First-principles data

Task: estimate the rMS-RPBEl result for In₃SbTe₂ [#164].
Answer: formation energy per atom -0.20 eV per atom

Task: estimate the BEEF-vdW result for LiNbO3-type ZnGeO3 [R3c].
Answer: formation energy per atom -1.50 eV per atom

Task: estimate the r²SCAN result for ordered Na₀.₅Li₀.₅O [#194].
Answer: formation energy per atom -1.39 eV per atom

Task: estimate the r²SCAN result for In3Al2P4As [Imm2].
Answer: formation energy per atom -0.50 eV per atom

Measurements on SnFeAg2S4 (I-42m) find a formation enthalpy of -330.2 kJ/mol (298 K, solid-state EMF).
Q: What does optB86b-vdW give for SnFeAg₂S₄ [#42] (remark: doubtful: it includes the strain energy of another functional's geometry)?
A: The formation energy per atom is -0.32 eV per atom.

Task: estimate the HSE result for Fe3RuPt4 [I4/mmm] (remark: not the ground state).
Answer: formation energy per atom -0.42 eV per atom

Q: What does r²SCAN give for AsNO [#145]?
A: The formation energy per atom is -0.20 eV per atom.

Task: estimate the GGA-PBEsol result for Al₅CoHf [#123].
Answer: formation energy per atom -0.45 eV per atom

Q: What does r²SCAN give for NiCu₂W [#139]?
A: The formation energy per atom is 0.36 eV per atom.

Q: What does WC give for SnRbTe₂F [#11] (remark: doubtful: it includes the strain energy of another functional's geometry)?
A: The formation energy per atom is -1.14 eV per atom.

Q: What does LAK give for AlScMgO₄ [#74] (remark: doubtful: it includes the strain energy of another functional's geometry)?
A: The formation energy per atom is -3.40 eV per atom.

Q: What does GGA-PBEsol give for In₂Ga₄AsP₃Bi₂ [#5]?
A: The formation energy per atom is -0.11 eV per atom.

Q: What does GAM give for Al₂IrPt [#225]?
A: The formation energy per atom is -0.80 eV per atom.

Task: estimate the PET-OMat-S (machine-learned potential) result for ordered Sc₀.₅In₀.₅N [#10].
Answer: formation energy per atom -0.82 eV per atom

Task: estimate the r²SCAN result for CdAg₂GeS₂Se₂ [#42].
Answer: formation energy per atom -0.40 eV per atom

Q: What does rev-vdW-DF2 give for RuTi₂Hf [#123]?
A: The formation energy per atom is -0.38 eV per atom.

Q: What does MACE-MPA-0 (machine-learned potential) give for Al₄In₄P₃As₅ [#8]?
A: The formation energy per atom is -0.37 eV per atom.

Task: estimate the r²SCAN result for Zn₂Au₂LaMg [#164].
Answer: formation energy per atom -0.61 eV per atom

Task: estimate the r2SCAN+D4 result for Ra₂Rb₂SO₂ [#12].
Answer: formation energy per atom -1.88 eV per atom

Task: estimate the SevenNet-0 (machine-learned potential) result for SnGaZn₂Ba [#107] (remark: doubtful: it relaxed to a cell whose proportions differ from the given one's by over 8%).
Answer: formation energy per atom -0.41 eV per atom

Task: estimate the r2SCAN+D3(BJ)-ATM result for CaSr₂BaS₄ [#10].
Answer: formation energy per atom -2.50 eV per atom

Q: What does SevenNet-0 (machine-learned potential) give for NiCo₃Nb₂Si₄ [#21]?
A: The formation energy per atom is -0.55 eV per atom.

When Ba3P2 (phase not stated) is measured, the formation enthalpy is -118 kcal/mol (298 K).
Q: What does r²SCAN give for Ba₃P₂ [#164]?
A: The formation energy per atom is -1.21 eV per atom.

Q: What does HSE give for In₂ZnCl₄ [#12] (remark: doubtful: it includes the strain energy of another functional's geometry)?
A: The formation energy per atom is -1.00 eV per atom.

Q: What does HSE give for AsVO₄ [#141] (remark: doubtful: it includes the strain energy of another functional's geometry)?
A: The formation energy per atom is -1.62 eV per atom.

Task: estimate the PET-OMAD-S (machine-learned potential) result for CuAuSrSi₂ [#119].
Answer: formation energy per atom -0.48 eV per atom

Q: What does MACE-MPA-0 (machine-learned potential) give for Nb₄CN₃ [#25]?
A: The formation energy per atom is -0.84 eV per atom.

Task: estimate the PBEsol+SOC result for CsK2Ag3C6 [C2/m] (remark: doubtful: it includes the strain energy of another functional's geometry).
Answer: formation energy per atom 0.44 eV per atom

Task: estimate the AM05 result for AlFe₃V₂ [#123] (remark: doubtful: it includes the strain energy of another functional's geometry).
Answer: formation energy per atom -0.33 eV per atom

Q: What does GGA-PBEsol give for GaNi₂Sb [#187]?
A: The formation energy per atom is -0.30 eV per atom.

Q: What does GGA-PBEsol give for ordered FeSi₀.₇₅Ge₀.₂₅ [#229]?
A: The formation energy per atom is -0.47 eV per atom.

Task: estimate the MACE-MPA-0 (machine-learned potential) result for NiIrSr₂ [#160] (remark: doubtful: it includes the strain energy of another functional's geometry).
Answer: formation energy per atom -0.22 eV per atom